Hf2Nb2CrN5 in I4/mmm (+2.4% biaxial strain in the (001) plane) was studied in PET-OMat-S (machine-learned potential), where its strain-induced change in total energy equals 17.65 meV/atom and its average in-plane normal stress (+ tensile, − compressive) equals 10.20 GPa.
InGa5P3As3 in Pm was studied in MACE-MPA-0+D3(BJ) (machine-learned potential), where its Voigt–Reuss–Hill shear modulus equals 37.26 GPa and its Young's modulus E in the Hill approximation equals 96.23 GPa.
Within DFT-PBEsol, rock-salt GaN in Fm-3m (remark: without LO-TO splitting) is found to have a highest Γ-point phonon frequency of 242 1/cm. Measurements on GaN (F-43m) find a highest zone-centre phonon of 552 cm⁻¹.
O'3-NaNiO2 in C2/m was studied in DFT-r2SCAN (remark: not the ground state), where its largest local magnetic moment (spin contribution) equals 0.844 μ_B. As measured, NaNiO2 (C2/m) has an ordered moment of 1 μB (monoclinic Jahn-Teller distorted layered structure, powder, for Ni, neutron diffraction).
Within GFN1-xTB (tight binding), Pd in Im-3m is found to have a cell volume per atom of 15.8 Å^3/atom. Measurements on Pd (Fm-3m) find a volume of 14.75 Å³/atom (diffraction).
Ti3O4Te2 in P-3m1 was studied in PBE+D3(BJ), where its ΔEf equals -1.99 eV/atom.
Within DFT-PBEsol, In4GaP3As2 in R3m is found to have a cell volume per atom of 25.4 Å^3/atom.
Within DFT-PBEsol, GaBN2 in P3m1 is found to have an a-axis length of 2.873 Å, a lattice parameter c of 4.784 Å, a density of 5.269 g/cc and a mean nearest-neighbour distance of 1.651 Å.
ordered Sn0.25Si0.75 in P3m1 was studied in DFT-PBE (remark: without LO-TO splitting), where its highest Γ-point phonon frequency equals 450 1/cm.
Within MACE-MPA-0 (machine-learned potential), Ag2S in Cmce is found to have a cell volume per atom of 19.4 Å^3/atom. Experiment gives Ag2S (P21/c) a volume of 17.97 Å³/atom (diffraction).
HgZrO2Se in P4/mmm was studied in DFT-PBEsol, where its ΔEf equals -1.67 eV/atom.
Within DFT-PBEsol, NiZnGa2 in P-3m1 (at 6 GPa) is found to have a cell volume per atom of 14.6 Å^3/atom.
Within DFT-PBE, CsH2SbO4 in P21 (-0.75% biaxial strain parallel to (001)) is found to have a conduction-band effective mass of 0.63 m_e.
Within DFT-PBEsol, BaSi2 in P6/mmm is found to have a Debye temperature derived from elastic moduli of 294.6 K. As measured, BaSi2 (Pnma) has a Debye temperature of 260 K.
Within DFT-PBEsol, Au2Se3 in Fdd2 is found to have a ΔEf of 0.01 eV/atom.
Within MACE-MPA-0+D3(BJ) (machine-learned potential), ordered Hf0.5Zr0.5S1.5Se0.5 in P3m1 (+1% uniaxial deformation along [0001]) (remark: without LO-TO splitting) is found to have a highest Γ-point phonon frequency of 323 1/cm.